Computed values

Compound	Space group	System	Method	Remark	Result	measured
ordered In0.5Ga0.5Sb	P3m1	-	PET-OMat-S (machine-learned potential)	-	elastic stiffness coefficient c44 17.80 GPa; Poisson's ratio (Voigt–Reuss–Hill average) 0.272; empirically predicted hardness HV 3.152 GPa; longitudinal sound velocity vl (polycrystalline) 3.537 km s⁻¹; transverse acoustic velocity vT in polycrystalline form 1.980 km s⁻¹; Debye temperature (elastic) 203.8 K	-
Hf8C5	R-3m	-	DFT (r2SCAN)	-	DOS near EF (about ±0.4 eV) 0.378 states/eV per atom	-
calcium yttrium gallium oxide CaYGaO4	I4mm	-	MACE-MPA-0 (machine-learned potential)	without LO-TO splitting	top zone-centre optical mode 706 cm-1	-
magnesium gallium aluminum oxide MgGaAlO4	Imma	(001) in-plane biaxial strain of -1.5%	AM05	-	electron effective mass 0.33 m_0	-
rutile tin dioxide	P42/mnm	+2.4% biaxial strain parallel to (110), zero out-of-plane strain	SevenNet-l3i5 (machine-learned potential)	-	lowest zone-center optical phonon frequency (negative if imaginary) 133.7 cm-1	-
vanadium tungsten silicide VWSi2	Pmmm	-	PET-MAD-S 1.6 (machine-learned potential)	-	average volume per atom 13.4 Å3/atom	-
Mo-Fe-Al compound Mo3Fe3Al2	R-3m	-	DFT (PBEsol)	-	formation enthalpy -0.08 eV per atom	-
Cd4Hg2SSe5	P3m1	-0.5% uniaxial strain along [0001]	DFT (r2SCAN)	-	⟨ε⊥⟩ 0.159 %	-
Hf2ZrTi3H6	Pm	+2.4% uniaxial strain along [001], other dimensions held	DFT (PBE)	-	average nearest-neighbor distance 1.936 angstrom; minimum distance from H to its nearest neighbors 1.887 angstrom; longest H–neighbour distance in the first coordination sphere 2.416 angstrom	-
ordered ZnTe0.75S0.25	P-43m	(001) in-plane biaxial strain of -0.8%	PBE+D3(BJ)	-	calculated band-gap energy 1.07 eV	-
lithium vanadium niobium oxide Li2VNbO6	R-3	-	DFT (PBEsol)	-	formation enthalpy -2.39 eV per atom	-
copper gallium bromide CuGaBr4	-	sheet, under an in-plane biaxial strain of +1%	hybrid DFT (HSE06)	-	CBM depth below vacuum 4.39 eV	-
zinc sulphide	R3m	at 12 gigapascals	DFT (PBEsol)	-	a 3.639 angstrom; cell length c 44.76 angstrom; mass per unit volume 4.729 g/cm^3; average nearest-neighbor distance 2.230 angstrom; minimum pair distance r_min around Zn sites 2.229 angstrom	ZnS (15R, R3m) at ambient pressure: a = 3.822, c = 46.79 Å (hexagonal axes); ZnS (wurtzite, P63mc) at ambient pressure: density 4 g/cm³
magnesium niobate	P21212	-	DFT (PBEsol)	-	calculated band-gap energy 2.87 eV	MgNb2O6 (Pbcn): optical gap 4.2 eV (single crystal, 15 K, optical absorption edge)
Hf-Au-Zn compound Hf3AuZn2	P-3m1	under uniaxial strain of +2% in the [0001] direction	PET-MAD-S 1.6 (machine-learned potential)	-	elastic strain energy 1.947 meV per atom; uniaxial stress (tension positive) 1.639 GPa	-
CaYAsS	P4/mmm	-	DFT (r2SCAN)	-	calculated direct band gap 0.159 eV	-
platinum nickel silicide PtNiSi2	Pmc21	under uniaxial strain of +1.2% in the [010] direction	DFT (PBEsol)	-	DOS near EF (about ±0.2 eV) 0.261 states/eV per atom; elastic strain energy 1.193 meV per atom; uniaxial stress (tension positive) 2.253 GPa	-
GaB4N5	R3m	(10-10) in-plane biaxial strain of +1%	DFT (PBEsol)	-	electron effective mass 0.48 m_0	-
Ag-Cu-Pt compound AgCu2Pt	F-43m	at 6 gigapascals	DFT (r2SCAN)	-	a 6.028 angstrom; mass per unit volume 13.04 g/cm^3; average nearest-neighbor distance 2.610 angstrom; average of the 8 shortest interatomic distances from the Pt site 2.610 angstrom	-
zinc telluride	P63mc	(0001) in-plane biaxial strain of -1%	DFT-LDA	-	average volume per atom 27.6 Å3/atom	unstrained ZnTe (F-43m): volume 28.08 Å³/atom (diffraction)
ordered Sc0.5Al0.5N	R-3m	-	DFT-LDA	-	energy relative to the ordered P4/mmm structure -106.6 meV per atom	-
FeCo6Pt7	P4/mmm	-1% biaxial strain in the (001) plane	DFT (PBE)	-	net magnetization 1.21 μ_B/atom	-
titanium molybdenum nitride Ti3MoN2	Pc	-	DFT (r2SCAN)	-	calculated band-gap energy 0.00 eV	-
LaLuCO	R3m	-	DFT (PBEsol)	-	formation enthalpy -1.60 eV per atom	-
GaInAsN	R3m	-	DFT (PBE)	-	formation enthalpy 0.21 eV per atom	-
ordered Sn0.5Ge0.5S2	P2/m	+2.25% shear, axes [010] and [001]	PBE+D3(BJ)	-	electron effective mass 0.45 m_0	-
α-tungsten(VI) oxide	P4/nmm	-	rev-vdW-DF2	-	average volume per atom 13.9 Å3/atom	volume 13.83 Å³/atom (diffraction)
ordered Mg0.5Zn0.5Se	R3m	-	DFT-LDA	without LO-TO splitting	top zone-centre optical mode 304 cm-1	-
1T-tin disulfide	-	under uniaxial strain of -2.4% in the [1-100] direction	PBE+D3	-	average volume per atom 23.1 Å3/atom	-
Al3PAs2	I-4m2	-	PET-OMAD-S (machine-learned potential)	-	average volume per atom 22.0 Å3/atom	-
ordered PdGe0.5Si0.5	P21/m	-	DFT (PBEsol)	-	DOS near EF (about ±0.2 eV) 0.258 states/eV per atom	-
cubic indium nitride	-	-	DFT-LDA	-	bulk modulus 144 GPa	InN (wurtzite, P63mc): bulk modulus 144 GPa (X-ray diffraction)